Simulation summary

According to vdW-DF2, scheelite-type barium tungstate has an E_form of -3.06 eV/atom. In experiments on it, the formation enthalpy is -1703 kJ/mol (298 K).
According to DFT (r2SCAN), lacunar spinel GaNb₄S₈ has a volume of 19.4 A^3/atom. Experiment gives it a volume of 19.15 Å³/atom (50 K, diffraction).
At the OFR2 level, stephanite (Ag₅S₄Sb) shows an E_form of -0.13 eV/atom.
According to DFT (r2SCAN), skutterudite CoAs3 in Im-3 has a C33 of 270 GPa, a C44 of 89.2 GPa and a C66 of 89.2 GPa.